PbNb2O6 (R3), -0.5% equibiaxial strain in (0001) by PET-OMAD-S (machine-learned potential) (remark: doubtful) -> mean atomic volume 13.5 Å³/atom [expt.: unstrained PbNb2O6 (R3m): volume 13.62 Å³/atom (diffraction)]
HfWS2Se2, isolated sheet, in the HfZrS2Se2 lattice by WC -> workfunction 5.22 eV
PbGe9 (Imm2) by PET-OMat-S (machine-learned potential) -> formation energy from the elements 0.07 eV/atom
ordered GaTe0.5Se0.5 (P3m1), 33% unlike-species pairs, P3m1 ordering by PBE+D3(BJ) -> mean atomic volume 27.2 Å³/atom
YLuO3 (P3m1), +0.8% [0001] uniaxial strain by HSE06@PBE -> calculated minimum direct energy gap 6.229 eV
FeCoPtNi (Pmmm) by revTPSS -> D(E) averaged from about 0.2 eV below to about 0.2 eV above EF 0.555 states/eV per atom, Fermi-surface average of vF 4.363 10⁵ m/s, near-EF spin polarization -35.38 %, maximum local spin moment 2.906 Bohr magnetons
monoclinic Sr2ZnWO6, +2% equibiaxial strain in (001) by DFT-LDA (remark: doubtful) -> strain energy Es 5.852 meV/atom
cubic PbZrO3 by TPSS -> B0 165 GPa [expt.: PbZrO3 (Pbam): bulk modulus 102 GPa]
ordered Ga0.25Al0.75N (Pmm2) by HSE06 hybrid DFT -> calculated minimum direct energy gap 3.940 eV [expt.: Ga0.25Al0.75N (alloy, wurtzite, P63mc): band gap 5.25 eV (film, 300 K, deep-UV photoluminescence)]
delta-TiH2, -0.75% equibiaxial strain in (110) by WC -> D(E) averaged from about 0.2 eV below to about 0.2 eV above EF 0.556 states/eV per atom, Fermi-surface average of vF 1.934 10⁵ m/s
Pb2TiSnO6 (P4mm), +1% uniaxial strain along [001] by HSE03 -> calculated minimum direct energy gap 3.184 eV
ordered In0.5Al0.5As0.25Sb0.75 (Pmm2), +1.6% equibiaxial strain in (100) by GGA-PBEsol (remark: doubtful: the gap is so narrow that the bands may be crossed or inverted) -> calculated energy gap 0.05 eV
ordered Al0.5Ga0.5As (Pmn2_1) by PET-OMat-S (machine-learned potential) -> B0 63 GPa
ordered Ba0.5Sr0.5TiO3 (Pmm2), +0.8% [001] uniaxial strain by GGA-PBEsol -> mean atomic volume 12.3 Å³/atom
GeSiO4 (C2), C2 order with 75% unlike pairs by GGA-PBE -> mean atomic volume 16.1 Å³/atom
LaScO3 (P3m1) by DFT-LDA (remark: without LO-TO splitting) -> highest phonon wavenumber at q = 0 (without LO–TO splitting) 591 cm^-1